With SevenNet-0 (machine-learned potential), we obtain for TiMoCN (#160) a lowest optical phonon at the zone centre (negative if imaginary) of 45.36 cm⁻¹.
Calculations on ScInN<sub>2</sub> (#65) with revPBE (remark: doubtful: it includes the strain energy of another functional's geometry) yield an energy relative to the Amm2 order of 6.189 meV/atom.
With PET-MAD-S 1.6 (machine-learned potential), we obtain for InAlN<sub>2</sub> (#160) an energy of formation of -0.76 eV per atom.
With MACE-MPA-0 (machine-learned potential), we obtain for TiWRu<sub>2</sub> (#123) an elastic constant C44 of 122.9 GPa, a Poisson's ratio (Hill average) of 0.309, a longitudinal speed of sound in a polycrystal of 5.973 km/s, a transverse speed of sound in a polycrystal of 3.141 km/s and an elastic Debye temperature of 428.6 K.
Calculations on YScPb (#139) (-2.25% isotropic strain within the (001) plane) with PBE yield a strain normal to the (001) plane of 1.068 %.
With PBE, we obtain for tetragonal strontium magnesium tungstate (+2% isotropic strain within the (001) plane) (remark: without LO-TO splitting) a top optical phonon of 802 cm⁻¹. As measured, unstrained Sr2MgWO6 (I4/m) has a highest zone-centre phonon of 857 cm⁻¹ (powder, Raman).
With r²SCAN+D3(BJ)-ATM, we obtain for Hf<sub>2</sub>ZrNbO<sub>8</sub> (#160) (in the unit cell of Hf<sub>2</sub>ZrGeO<sub>8</sub>) (remark: doubtful) a density of states within about 0.4 eV of the Fermi level of 0.323 states/eV per atom.
With SevenNet-0 (machine-learned potential), we obtain for LaFeAl<sub>2</sub>O<sub>6</sub> (#123) (remark: not the ground state) a volume of 10.5 Å³ per atom.